{"formula": "HfTi5Ga6", "sg": "Immm, No. 71", "case": "neutral Ti antisite on the Ga site (Ti_Ga) (next to 4 Ga, 1 Hf and 7 Ti), 36-atom simulation cell", "xc": "r2SCAN", "mean outward relaxation of the nearest neighbours around the defect [Å]": -0.015, "maximum host-atom displacement Δr_max [Å]": 0.052}
{"formula": "GaAl3As3Sb", "sg": "P3m1, No. 156", "xc": "TPSS", "conduction-band effective mass [m_0]": 0.09}
{"formula": "BeAs2", "sg": "C2/c, No. 15", "case": "Pb-on-As substitution (Pb_As) (site 2 of 5), on 1 of 16 sublattice sites", "xc": "mBEEF", "substitutional energy [eV]": 1.7}
{"formula": "KAsSeO6(11-20) slab", "sg": "P312, No. 149", "case": "9.7 Å thick film", "xc": "PBEsol", "VBM depth below vacuum [eV]": 7.3}
{"formula": "KAuS3", "sg": "C2/c", "case": "(001) surface, 10.3 Å film", "xc": "HSE06", "VBM depth below vacuum [eV]": 5.3}
{"formula": "BaMg2Zn2Ge2", "sg": "R-3m, No. 166", "case": "Si-on-Ge substitution (Si_Ge), on 1 of 8 sublattice sites", "xc": "r2SCAN", "substitutional energy [eV]": 0.4}
{"formula": "Li2CdSiS4(100) slab", "sg": "I-4, No. 82", "case": "8.4 Å thick film", "xc": "HSE06", "VBM depth below vacuum [eV]": 6.2}
{"formula": "K3MnH5", "sg": "I4/mcm, No. 140", "case": "neutral H vacancy (V_H) (1-fold site), 36-atom simulation cell", "xc": "LDA", "remark": "not the ground state", "cell spin magnetic moment [Bohr magnetons]": 19, "highest spin magnetic moment among all atomic sites [Bohr magnetons]": 4.602}
{"formula": "RuI3", "sg": "P6_3/mcm, No. 193", "case": "Fe-on-Ru substitution (Fe_Ru), on 1 of 6 sublattice sites", "xc": "HSE06", "cell spin magnetic moment [Bohr magnetons]": 6, "highest spin magnetic moment among all atomic sites [Bohr magnetons]": 3.836}
{"formula": "Ti4FeNi", "sg": "P4/mmm, No. 123", "xc": "PET-OMat-S (machine-learned potential)", "bulk modulus B0 [GPa]": 140}
{"formula": "Mg4Ir2GeSi(11-20) slab", "sg": "P-6m2, No. 187", "case": "10.5 Å thick film", "xc": "r²SCAN+SOC", "calculated band gap [eV]": 0.0}
{"formula": "Y8ZnP3Te4", "sg": "R-3m, No. 166", "xc": "WC", "N(E) within ~0.4 eV of EF [states/eV per atom]": 0.444}
{"formula": "SnNb2MoS8", "sg": "P3m1", "case": "Ta substituting for Nb (site 2 of 2), 1 in 6", "xc": "rVV10", "N(E) within ~0.4 eV of EF [states/eV per atom]": 0.409, "spin polarisation near the Fermi level [%]": -3.69, "highest spin magnetic moment among all atomic sites [Bohr magnetons]": 0.219}
{"formula": "In2Te", "sg": "Cmcm", "case": "(010) surface, 6.5 Å film", "xc": "r²SCAN+SOC", "surface energy γ [J/m²]": 0.3}
{"formula": "BaNi2Si", "sg": "Pmmn, No. 59", "xc": "HSE06", "calculated band gap [eV]": 0.0}
{"formula": "Mg4La2PtPd", "sg": "Amm2", "case": "(010) surface, 8.5 Å film", "xc": "HISS", "electron work function [eV]": 3.2}
{"formula": "Y3ZnAl2", "sg": "P4/mmm, No. 123", "case": "Si-on-Al substitution (Si_Al), on 1 of 8 sublattice sites", "xc": "HSE06", "remark": "doubtful: it includes the strain energy of another functional's geometry", "substitutional energy [eV]": 0.0}
{"formula": "Ni2GaO4", "sg": "I41/amd", "case": "Ge substituting for Ga, 1 in 4", "xc": "PBEsol", "substitutional energy [eV]": 0.5}
{"formula": "TiSn2S2TeSe3", "sg": "Cm, No. 8", "xc": "r²SCAN+D3(BJ)", "ρ [g/cm³]": 5.208, "average nearest-neighbor distance ⟨dNN⟩ [Å]": 2.589, "lattice constant a [Å]": 14.09, "lattice constant b [Å]": 3.672, "unit-cell edge length c [Å]": 9.131, "β (conventional cell) [deg]": 105.5}
{"formula": "Zr2TiIr2In3", "sg": "Amm2, No. 38", "case": "Nb-on-Zr substitution (Nb_Zr), on 1 of 6 sublattice sites", "xc": "r2SCAN", "N(E) within ~0.4 eV of EF [states/eV per atom]": 0.451}
{"formula": "Ti2TaNbC2", "sg": "P3m1, No. 156", "case": "Hf-on-Ta substitution (Hf_Ta) (site 1 of 2), 12.5% Hf doping", "xc": "r²SCAN+D3(BJ)+SOC", "N(E) within ~0.4 eV of EF [states/eV per atom]": 0.679}
{"formula": "Yb3Co", "sg": "Pnma", "case": "(100) surface, 10.7 Å film", "xc": "r²SCAN+rVV10", "electron work function [eV]": 2.9}
{"formula": "KNa2ScBr6", "sg": "R3", "case": "La substituting for Sc, 1 in 4", "xc": "HISS", "calculated largest energy gap near the Fermi level [eV]": 5.495, "calculated gap between the highest occupied and lowest unoccupied levels [eV]": 5.495}
{"formula": "CaLa2YIn8", "sg": "R3m, No. 160", "xc": "PBEsol", "ΔHf [eV per atom]": -0.5}
{"formula": "honeycomb layered Na3SbCo2O6", "xc": "PBEsol", "highest spin magnetic moment among all atomic sites [Bohr magnetons]": 2.540, "experiment": "ordered moment 1.79 μB (for Co, 1.5 K, neutron powder diffraction)"}
{"formula": "LaCu10In", "sg": "Pmmm", "case": "Pd substituting for Cu (site 3 of 5), 1 in 20", "xc": "r²SCAN+rVV10", "substitutional energy [eV]": -0.7}
{"formula": "Cd3HgSe4(110) slab", "sg": "Pmn2_1, No. 31", "case": "11.3 Å thick film", "xc": "HISS", "remark": "doubtful: it includes the strain energy of another functional's geometry", "surface energy γ [J/m²]": 0.3}
{"formula": "MgLaAg", "sg": "P-62m, No. 189", "case": "Pd-on-Ag substitution (Pd_Ag) (6-fold site), on 1 of 9 sublattice sites", "xc": "HSE06", "N(E) within ~0.4 eV of EF [states/eV per atom]": 0.773}
{"formula": "Pb2Sn4Se5Te", "sg": "P3m1, No. 156", "case": "neutral Pb interstitial (Pb_i), 36-atom simulation cell", "xc": "HSE06", "remark": "doubtful: a label or description may not fit the structure that was computed", "calculated largest energy gap near the Fermi level [eV]": 0.228, "calculated gap between the highest occupied and lowest unoccupied levels [eV]": 0.000}
{"formula": "In3AlN2As2", "sg": "Cm", "case": "(010) surface, 9.1 Å film", "xc": "r²SCAN+rVV10", "electron affinity χ [eV]": 4.7}
{"formula": "BiSb3Te6", "sg": "Pm, No. 6", "xc": "r²SCAN+D3(BJ)", "hole effective mass (harmonic mean over directions) [m_0]": 0.159}
{"formula": "TiCu3(0001) slab", "sg": "P6_3/mmc, No. 194", "case": "8.3 Å thick film", "xc": "PBEsol", "N(E) within ~0.2 eV of EF [states/eV per atom]": 1.173}